DFT results

- Sn3Zn2O5 [R-3m]: DFT (PBE) D$_{calc}$ 6.803 g/cm3, average nearest-neighbour interatomic distance 2.347 Å, lattice parameter along the a axis 3.326 Å, length of lattice vector c 43.34 Å, mean distance d$_{avg}$ of the 6 nearest atoms from the Sn site 2.533 Å
- Pu2C3-type La$_2$C$_3$, under biaxial strain of -0.8% in the (001) plane: DFT (PBE) D$_{calc}$ 6.139 g/cm3, average nearest-neighbour interatomic distance 1.871 Å, shortest center-to-vertex distance in the La coordination polyhedron 2.686 Å, longest La bond length in the first coordination shell 3.019 Å, out-of-plane strain normal to (001) 0.513 %; vs experiment: unstrained La2C3 (I-43d): density 6.079 g/cm³ (X-ray density)
- In$_3$NPAs [P3m1, #156]: DFT (PBEsol) D$_{calc}$ 5.667 g/cm3, average nearest-neighbour interatomic distance 2.365 Å, lattice parameter along the a axis 3.977 Å, length of lattice vector c 9.936 Å, In-site bond distance averaged over the first neighbor shell 2.427 Å
- K$_2$AuSbCl$_6$ [Fm$\bar{3}$m, #225]: r2SCAN meta-GGA D$_{calc}$ 3.424 g/cm3, average nearest-neighbour interatomic distance 2.857 Å, lattice parameter along the a axis 10.57 Å, mean distance d$_{avg}$ of the 6 nearest atoms from the Au site 2.653 Å
- Tl$_3$NbSe$_4$ [I$\bar{4}$3m, #217], under biaxial strain of +2% in the (110) plane: DFT (PBE) D$_{calc}$ 6.423 g/cm3, average nearest-neighbour interatomic distance 2.747 Å, shortest center-to-vertex distance in the Nb coordination polyhedron 2.417 Å, longest Nb bond length in the first coordination shell 2.424 Å, out-of-plane strain normal to (110) -2.372 %
- GaBSb2 [R3m]: DFT (PBE) D$_{calc}$ 5.619 g/cm3, average nearest-neighbour interatomic distance 2.403 Å, lattice parameter along the a axis 4.051 Å, length of lattice vector c 20.22 Å, mean distance d$_{avg}$ of the 4 nearest atoms from the Ga site 2.598 Å
- vacancy-ordered double perovskite Cs2PtCl6 [Fm-3m]: DFT (PBEsol) D$_{calc}$ 4.240 g/cm3, average nearest-neighbour interatomic distance 2.610 Å, lattice parameter along the a axis 10.18 Å, mean distance d$_{avg}$ of the 6 nearest atoms from the Pt site 2.325 Å; vs experiment: density 4.197 g/cm³, a = 10.215 Å (299 K, X-ray powder diffraction)
- Bi$_2$GaTlO$_6$ [P$\bar{6}$m2, #187]: DFT (PBEsol) D$_{calc}$ 8.825 g/cm3, average nearest-neighbour interatomic distance 2.119 Å, lattice parameter along the a axis 3.747 Å, length of lattice vector c 12.19 Å, mean distance d$_{avg}$ of the 2 nearest atoms from the Tl site 2.163 Å